Computed values

dolomite CaMgC2O6, at 12 GPa by DFT (PBE) → cell volume per atom 9.9 Å^3/atom; vs measured: CaMgC2O6 (R-3) at ambient pressure: volume 10.69 Å³/atom (diffraction)
Au1 Mo1 (space group Pm-3m) by EAM (force field) → cell volume per atom 16.6 Å^3/atom
cubic GaAs by GFN1-xTB (tight binding) → cell volume per atom 24.1 Å^3/atom; vs measured: volume 22.59 Å³/atom (diffraction)
CuAu-type InGaP2 by GFN1-xTB (tight binding) → cell volume per atom 24.1 Å^3/atom
AlB2-type NbB2 (space group P6/mmm), at 2 GPa by PET-OMAD-S (machine-learned potential) → cell volume per atom 9.0 Å^3/atom
Ag2 Au1 In1 (space group P-3m1) by DFT (PBEsol) → cell volume per atom 18.2 Å^3/atom
Be4 Se1 Te3 (space group P-43m) by rSCAN → cell volume per atom 21.2 Å^3/atom
Be4Te3S (space group P-43m) by PET-OMAD-S (machine-learned potential) → cell volume per atom 20.0 Å^3/atom
SiC (space group P3m1), +0.75% biaxial strain in the (0001) plane by DFT (PBE) → cell volume per atom 11.1 Å^3/atom; vs measured: unstrained SiC (27-layer polytype, R3m): volume 10.34 Å³/atom (diffraction)
Ge1 Mg1 N2 (space group R3m), +1.2% biaxial strain in the (0001) plane by DFT (PBE) → cell volume per atom 12.7 Å^3/atom
SnSi3 (space group P3m1), +2% biaxial strain in the (0001) plane by PET-MAD-S 1.6 (machine-learned potential) → cell volume per atom 24.3 Å^3/atom
Al1 Ti1 (space group Pnma) by DFT (r2SCAN) → cell volume per atom 16.1 Å^3/atom